| compound | space group | system | method | remark | result | expt. |
|---|---|---|---|---|---|---|
| Ca1 Cd1 O6 Si2 | C2/c | - | PBEsol | - | εs 10 | - |
| Sr2ZrPbO6 | P4/m | - | vdW-DF-C09 | doubtful: it includes the strain energy of another functional's geometry | heat of formation -2.8 eV/atom | - |
| Y3Hf3CoHg2 | Amm2 | -2.4% uniaxial strain along [010] | PBEsol | - | unit cell dimension a 3.502 Å; lattice parameter b 13.89 Å; c-axis length 8.324 Å; density 10.35 g/cm³; average distance from each atom to its closest neighbor 2.812 Å; smallest first-neighbour distance of cobalt 2.499 Å | - |
| Hf2 N7 Ti5 | Immm | biaxially strained by -3.6% in the (001) plane | PBE | - | density of states within about 0.4 eV of the Fermi energy 0.362 states/eV per atom | - |
| O3 Sr1 Ti1 | R3m | - | PBEsol | without LO-TO splitting | maximum zone-center phonon frequency (no LO-TO splitting) 544 cm^-1 | O3 Sr1 Ti1 (cubic perovskite, Pm-3m): highest zone-centre phonon = 546.1 cm⁻¹ (single crystal, 300 K, FTIR reflectivity) |
| ZrO2 | P42/nmc | -1.6% uniaxial strain along [100] | PBEsol | - | computed direct gap Eg,dir 4.068 eV | ZrO2 (tetragonal, P42/nmc): smallest direct gap = 5.87 eV (film, nanostructure, 5 nm layers in Al2O3 nanolaminate, Al2O3 absorption subtracted, optical transmission and reflection) |
| HfVSi4 | Amm2 | +6.75% shear strain between [100] and [010] | PET-OMat-S (machine-learned potential) | - | strain energy 22.49 meV/atom; shear stress σs 7.209 GPa | - |
| wurtzite GaN | P63mc | uniaxial [11-20] strain of +1% | PBE | - | CBM effective mass 0.15 m₀ | unstrained GaN (α, P63mc): electron mass = 0.21 m_e (Γ conduction band minimum) |
| NbRuCoNi | Pmmm | - | PBE | - | density of states within about 0.2 eV of the Fermi energy 0.856 states/eV per atom; average Fermi velocity 3.110 10⁵ m/s; spin polarization near EF -8.79 %; max. atomic spin moment ms 0.831 μ_B | - |
| Hf2SSe3 | P3m1 | +2.4% uniaxial strain along [11-20], other dimensions held | PBE+D3(BJ) | - | computed direct gap Eg,dir 1.111 eV | unstrained Hf2SSe3 (alloy, P-3m1): band gap = 1.35 eV (300 K, optical absorption edge) |
| Cl2 Mg1 | - | two-dimensional (2D) nanosheet | PBEsol | - | heat of formation -1.9 eV/atom | - |
| Re3 S4 Te4 Ti1 | R3m | - | r²SCAN | - | volume per atom 22 Å³ per atom | - |
| Cl6 K2 W1 | Fm-3m | - | PBEsol | - | density of states within about 0.2 eV of the Fermi energy 1.107 states/eV per atom | - |
| Al3 N1 Sb2 | Immm | - | rev-vdW-DF2 | - | heat of formation -0.2 eV/atom | - |
| As1 Cd1 P1 Sn1 | R3m | - | PET-OMat-S (machine-learned potential) | - | bulk modulus K 46 GPa | - |
| Cd2 Mg1 S4 Zn1 | Pmmm | at a pressure of 6 GPa | r²SCAN | - | computed band gap 0.7 eV | - |
| Ge2 Nb1 Ti1 | Cmmm | - | LAK | - | density of states within about 0.2 eV of the Fermi energy 0.422 states/eV per atom | - |
| Mo2 S1 Se3 | P-3m1 | biaxially strained by -0.75% in the (0001) plane | r2SCAN+D3(BJ) | - | unit cell dimension a 3.241 Å; c-axis length 25.77 Å; density 6.528 g/cm³; average distance from each atom to its closest neighbor 2.480 Å; smallest first-neighbour distance of molybdenum 2.410 Å; distance from molybdenum to the furthest atom in its first coordination sphere 2.521 Å | - |
| Ag2 Fe1 O4 Si1 | Pc | - | PBE+U | - | max. atomic spin moment ms 3.720 μ_B | - |
| As1 Ga2 N1 | Cm | - | PET-OMAD-S (machine-learned potential) | - | heat of formation -0.3 eV/atom | - |
| O7 Ru2 Sr3 | I4/mmm | uniaxial [110] strain of -2.25% | PBE | - | unit cell dimension a 3.945 Å; c-axis length 20.58 Å; density 5.986 g/cm³; average distance from each atom to its closest neighbor 2.130 Å; smallest first-neighbour distance of strontium 2.466 Å; distance from strontium to the furthest atom in its first coordination sphere 2.843 Å | unstrained O7 Ru2 Sr3 (I4/mmm): a = 3.887, c = 20.732 Å (295 K, powder X-ray diffraction) |
| Ti2SiGe | Pmma | +3% biaxial strain in the (100) plane | PBEsol | - | computed band gap 0.0 eV | - |
| Al1 Si6 Sn1 Zr10 | P-31m | - | vdW-DF-cx | - | density of states within about 0.4 eV of the Fermi energy 0.608 states/eV per atom | - |
| In1 Sb1 Se3 | C2/m | - | r2SCAN+D3(BJ) | - | mean distance between the Se site and its first-shell neighbors 2.836 Å | - |